Computed values

HSE06@PBE run on hexagonal La₃AgGeS₇ (P6₃, hexagonal), ε_biax = +1% in the (0001) plane finished: calculated band gap E_g = 3.40 eV; vs expt.: unstrained La3AgGeS7 (hexagonal, P63): band gap 2.5 eV
GGA-PBE run on Ti2NbN3 (P-3m1), -0.75% uniaxial strain along [0001] finished: calculated band gap E_g = 0.00 eV
GGA-PBEsol run on In3ScN4 (P3m1), on the lattice of In3AlN4 finished: calculated band gap E_g = 0.68 eV
LDA run on rhombohedral Au₆HgSn (R-3m, rhombohedral) finished: calculated band gap E_g = 0.00 eV
rev-vdW-DF2 run on monoclinic Ag₂Nb₄O₁₁ (C2/m, monoclinic) finished: calculated band gap E_g = 1.61 eV; vs expt.: Ag2Nb4O11 (R3c): band gap 3.1 eV
r²SCAN+D3(BJ) run on monoclinic Cd₂Sn₂AsP₃ (Cm, monoclinic) finished: calculated band gap E_g = 0.00 eV
r²SCAN run on monoclinic Si₄CSn₃ (Pm, monoclinic) finished: calculated band gap E_g = 0.00 eV
GW (G₀W₀@PBE) run on trigonal ordered Ga₀.₅Al₀.₅N (P3m1, trigonal), ε_biax = -1.6% in the (11-20) plane finished: calculated band gap E_g = 4.03 eV
r²SCAN run on tetragonal Pb₂HfSnO₆ (P4/mmm, tetragonal) finished: calculated band gap E_g = 2.97 eV
HSEsol run on WHfSTe3 (P3m1) finished: calculated band gap E_g = 0.00 eV
GW (G₀W₀@PBE) run on tetragonal ordered Si₀.₇₅Sn₀.₂₅ (P-4m2, tetragonal), ε_biax = +0.8% in the (001) plane finished: calculated band gap E_g = 0.69 eV
PBEsol+D3(BJ) run on orthorhombic Na₂CuP (Cmcm, orthorhombic) finished: calculated band gap E_g = 0.57 eV
GGA-PBE run on orthorhombic PtNiS₂ (Pmmm, orthorhombic) finished: calculated band gap E_g = 0.00 eV
GGA-PBE run on rhombohedral ordered Ge₀.₂₅Si₀.₇₅O₂ (R3m, rhombohedral) finished: calculated band gap E_g = 4.59 eV
GGA-PBEsol run on tetragonal ThPb₂ (P4/nmm, tetragonal) finished: calculated band gap E_g = 0.00 eV
GGA-PBEsol run on tetragonal Zn₂SnPCl₃ (P4/mmm, tetragonal) finished: calculated band gap E_g = 0.00 eV
PBE+D3(BJ) run on monoclinic In₃PAsSb (Cm, monoclinic) finished: calculated band gap E_g = 0.00 eV
BLYP run on orthorhombic Pb₃HfTi₂O₉ (Cmmm, orthorhombic), at 2 gigapascals finished: calculated band gap E_g = 2.21 eV
GGA-PBEsol run on tetragonal Cs₂LiInI₆ (P4/mmm, tetragonal), at 0.5 gigapascals finished: calculated band gap E_g = 0.00 eV
PBE+rVV10L run on AgTlSn2As4 (I-4), at 3 GPa finished: calculated band gap E_g = 0.00 eV
GW (G₀W₀@PBE) run on tetragonal ordered Sn₀.₅Si₀.₅C (P-4m2, tetragonal), +3% (110) biaxial strain, out-of-plane dimension fixed finished: calculated band gap E_g = 1.42 eV
GGA-PBE run on rhombohedral BiInGa₂O₆ (R3, rhombohedral), +2.4% [1-100]/[0001] shear strain finished: calculated band gap E_g = 1.88 eV
PBE0@PBE run on orthorhombic ordered Sn₀.₇₅Si₀.₂₅O₂ (Cmmm, orthorhombic), ε_biax = +2% in the (100) plane finished: calculated band gap E_g = 3.21 eV
PBE0@PBE run on rhombohedral NaSr₃BiO₆ (R-3c, rhombohedral) finished: calculated band gap E_g = 4.00 eV
optB88-vdW run on tetragonal Pb₂HfNbO₆ (I4mm, tetragonal), at 5 gigapascals (remark: doubtful) finished: calculated band gap E_g = 0.00 eV
PBE+D3 run on cubic GaAs, ε_biax = +2% in the (110) plane finished: calculated band gap E_g = 0.00 eV; vs expt.: unstrained GaAs (cubic, F-43m): band gap 1.42 eV (direct)
GGA-PBEsol run on orthorhombic IrPtSi₂ (Pmc2₁, orthorhombic), +3.6% [010]/[100] shear strain finished: calculated band gap E_g = 0.00 eV
rev-vdW-DF2 run on trigonal WMoSe₃Te (P3m1, trigonal) finished: calculated band gap E_g = 0.72 eV
HSE run on Ge4SSeTe2 (C2/m) finished: calculated band gap E_g = 0.28 eV
GW (G₀W₀@PBE) run on hexagonal WSTe (P6₃mc, hexagonal) finished: calculated band gap E_g = 0.80 eV
GGA-PBE run on tetragonal ZrSi₅N₈ (I-4, tetragonal) finished: calculated band gap E_g = 3.27 eV
HSE06@PBE run on WSeTe, 2D form finished: calculated band gap E_g = 1.86 eV